compound	space group	system	experiment	theory	average volume per atom [Å³/atom]
CsYCdCl6	P312	-	-	vdW-DF3-opt2	33.8
zinc-blende BP	F4̄3m	-	volume = 11.77 Å³/atom (diffraction)	AFQMC	11.6
orthorhombic GaIn₄P₂As₃	Imm2	+2% biaxial strain in the (001) plane	-	r²SCAN	26.7
tetragonal MoIr₂Cu	P4/mmm	-	-	r2SCAN+rVV10	13.9